First-principles data

Experimentally, PbCl2 (Pnma) has a formation enthalpy of -359.5 kJ/mol (at 298 K). cotunnite (plumbous chloride) [Pnma] was studied in PBE+D3, where its ΔEf equals -1.31 eV atom⁻¹. In the lab, ThC (Fm-3m) shows a formation enthalpy of -123.8 kJ/mol (face-centred cubic, 298 K). rock salt thorium(IV) carbide (at the r²SCAN equilibrium geometry) was studied in RPA, where its ΔEf equals -0.39 eV atom⁻¹. When La2O2S (P-3m1) is measured, the volume is 19.70 Å³/atom (diffraction). Within r2SCAN+D3, hexagonal lanthanum oxysulphide [P3̄m1] is found to have an atomic volume of 19.6 Å^3/atom. As measured, Ti2Sm2O5S2 (I4/mmm) has a = 3.819, c = 22.964 Å (diffraction). Within r2SCAN0, Ti₂Sm₂O₅S₂ [I4/mmm] is found to have an a-axis length of 3.795 Å and a unit cell dimension c of 23.052 Å. In the lab, NbC (Fm-3m) shows a = 4.48 Å (NaCl type). rock salt columbium carbide was studied in vdW-DF-cx, where its a-axis length equals 4.461 Å. Within PBEsol, EuCdGeS4 [Ama2] is found to have a spin magnetic moment μS on the europium atom of 6.73 Bohr magnetons. arsenic anhydride [P2₁2₁2₁] was studied in HSEsol, where its theoretical energy band gap equals 3.99 eV. Experiment gives ReB2 (P63/mmc) a C33 of 1023 GPa (hexagonal ReB2 type, 295 K, resonant ultrasound spectroscopy), a C44 of 269 GPa (hexagonal ReB2 type, 295 K, resonant ultrasound spectroscopy) and a C66 of 241 GPa (hexagonal ReB2 type, 295 K, resonant ultrasound spectroscopy). hexagonal rhenium diboride was studied in HSEsol, where its elastic stiffness c33 equals 1145 GPa, its elastic stiffness c44 equals 302 GPa and its elastic stiffness c66 equals 267 GPa. As measured, ZnO (P63mc) has a volume of 11.80 Å³/atom (diffraction). Within r2SCAN+D3, wurtzite zinc monoxide [P6₃mc] is found to have an atomic volume of 11.7 Å^3/atom. Experimentally, Yb2Ti2O7 (Fd-3m) has a bulk modulus of 219 GPa (high-pressure X-ray diffraction). pyrochlore ytterbium dititanate was studied in HSE06, where its bulk modulus B0 equals 211 GPa. scheelite-type sodium metaperiodate was studied in HSE06, corrected for spin-orbit coupling, where its theoretical energy band gap equals 4.11 eV. Within r2SCAN+D3, Zn₂CaP₂ [P3̄m1] is found to have a ΔEf of -0.86 eV atom⁻¹. Measurements on BaZrO3 (Pm-3m) find an electronic permittivity of 4. cubic barium zirconium oxide [Pm3̄m] was studied in revPBE, where its optical permittivity ε_opt equals 4.85. Measurements on GaNb4S8 (F-43m) find a band gap of 0.13 eV (cubic lacunar spinel, single crystal, 300 K, infrared reflectivity). Within B3LYP, GaNb4S8 [F-43m] is found to have a theoretical energy band gap of 0.00 eV. Within vdW-DF2, layered VLiO₂ [R3̄m] (remark: in its own antiferromagnetic order) is found to have a net magnetic moment μ of 0.00 μB per atom. As measured, Ca2Ge (P63mc) has a volume of 31.39 Å³/atom (diffraction). Within rev-vdW-DF2, orthorhombic dicalcium germanide is found to have an atomic volume of 27.2 Å^3/atom. BaLiB₉O₁₅ [R3̄c] was studied in revPBE, where its ΔEf equals -2.42 eV atom⁻¹. When CsGeB3O7 (Pna21) is measured, the band gap is 5.76 eV. Within r2SCAN+rVV10, CsGeB₃O₇ [Pna2₁] is found to have a theoretical energy band gap of 5.52 eV. In the lab, FeSO4·H2O (C2/c) shows a = 7.086, b = 7.554, c = 7.78 Å (monoclinic kieserite type (alpha), single crystal, 293 K, C2/c setting, single-crystal XRD, on the paper's own axes). kieserite-type FeSO₄·H₂O was studied in vdW-DF-cx, where its a-axis length equals 6.921 Å, its unit-cell parameter b equals 7.709 Å, its unit cell dimension c equals 7.565 Å and its angle between the a and c axes equals 116.02 degrees. Cr₂K₃P₃S₁₂ [P2₁/c] was studied in LDA (remark: it relaxed far from the starting structure), where its ΔEf equals -0.70 eV atom⁻¹. Measurements on BiTaO4 (P-1) find a band gap of 2.77 eV (powder, UV-visible diffuse reflectance). Within r2SCAN with independent particles and HSE06's gap, where absorption reaches 1 per μm, alpha-bismuth orthotantalate (at the r²SCAN equilibrium geometry) is found to have a theoretical optical energy gap of 4.77 eV. As measured, SnMnCo2 (Fm-3m) has an ordered moment of 0.75 μB (L2_1, for Co) and an ordered moment of 3.6 μB (L2_1, for Mn). Within rVV10, SnMnCo₂ [Fm3̄m] is found to have a spin magnetic moment μS on the cobalt atom of 1.02 Bohr magnetons and a spin magnetic moment μS on the manganese atom of 3.09 Bohr magnetons. Experimentally, Tl6SI4 (P4/mnc) has a = 9.176, c = 9.588 Å (293 K, diffraction). Tl₆SI₄ [P4/mnc] was studied in BEEF-vdW, where its a-axis length equals 9.771 Å and its unit cell dimension c equals 10.116 Å. Measurements on NaAl11O17 (P63/mmc) find a volume of 10.53 Å³/atom (diffraction). Within PBE+D3, sodium β-alumina [P6₃/mmc] is found to have an atomic volume of 10.7 Å^3/atom. In experiments on ZrCo (Pm-3m), the volume is 16.29 Å³/atom (diffraction). B2 zirconium cobalt [Pm3̄m] was studied in MACE-MPA-0 (a learned potential that was trained on PBE), at its own relaxed structure and not DFT's, where its atomic volume equals 16.3 Å^3/atom. As measured, PbMoO4 (I41/a) has a static permittivity of 40.6 (tetragonal, along c). Within LDA, wulfenite (lead molybdenum oxide) is found to have a static dielectric constant ε0 of 22.4. In the lab, Au2Zr (I4/mmm) shows a = 3.53 Å (MoSi2 type). Au₂Zr [I4/mmm] was studied in HSEsol, where its a-axis length equals 3.537 Å and its unit cell dimension c equals 8.713 Å. holmium orthocobaltite [Pnma] was studied in rVV10, where its ΔEf equals -2.53 eV atom⁻¹. indium trichloride [C2/m] was studied in HSEsol, where its atomic volume equals 28.7 Å^3/atom. Experiment gives K2Te (Fm-3m) a volume of 45.15 Å³/atom (diffraction). antifluorite dipotassium telluride was studied in HSE06, where its atomic volume equals 45.8 Å^3/atom. Experimentally, AuTeI (P21/c) has a = 7.313, b = 7.624, c = 7.255 Å (crystal structure determination, on the paper's own axes). Within RPBE, AuTeI [P2₁/c] (remark: it relaxed far from the starting structure) is found to have an a-axis length of 9.515 Å, a unit-cell parameter b of 8.026 Å, a unit cell dimension c of 7.534 Å and an angle between the a and c axes of 103.64 degrees. In the lab, BaMnO3 (hexagonal, P63/mmc) shows an ordered moment of 3 μB (for Mn, 1.8 K). Within RPBE, BaMnO3 [P63mc] is found to have a spin magnetic moment μS on the manganese atom of 2.29 Bohr magnetons.